First-principles data

With DFT (PBEsol), we obtain for InGe (No. 119) a volume of 22.1 Å³/atom. Calculations on wurtzite indium(III) nitride (No. 186) (-1% (10-10) biaxial strain) with GFN1-xTB (tight binding) yield a volume of 17.2 Å³/atom. In experiments on unstrained InN (P63mc), the volume is 15.39 Å³/atom (diffraction). Calculations on Ge2SSe (No. 31) ([100] axis strained uniaxially by -1%) with rev-vdW-DF2 yield a volume of 22.3 Å³/atom. Calculations on BAl3Sb2As2 (No. 38) with MACE-MPA-0 (machine-learned potential) yield a volume of 23.5 Å³/atom. Calculations on Pt4GeV (No. 187) (+2.4% (0001) biaxial strain) with DFT (PBEsol) yield a volume of 15.2 Å³/atom. With DFT (r2SCAN), we obtain for InAg4Mg3 (No. 166) (+0.5% (0001) biaxial strain) a volume of 18.5 Å³/atom. Calculations on Zr3Si3N8 (No. 44) with MACE-MPA-0 (machine-learned potential) yield a volume of 12.1 Å³/atom. Calculations on CuCoSi2 (No. 26) (-1% (001) biaxial strain) with MACE-MPA-0 (machine-learned potential) yield a volume of 12.2 Å³/atom. Calculations on Hf2BaO5 (No. 12) with DFT (PBEsol) yield a volume of 14.7 Å³/atom. Calculations on WNbSSe3 (No. 156) with GFN1-xTB (tight binding) (remark: doubtful: it relaxed to a cell whose proportions differ from the given one's by over 8%) yield a volume of 17.8 Å³/atom. With DFT (r2SCAN), we obtain for Mo3WN4 (No. 164) a volume of 10.0 Å³/atom. With PET-MAD-S 1.6 (machine-learned potential), we obtain for hexagonal BTO (No. 194) a volume of 13.2 Å³/atom. Measurements on it find a volume of 13.21 Å³/atom (296 K, diffraction).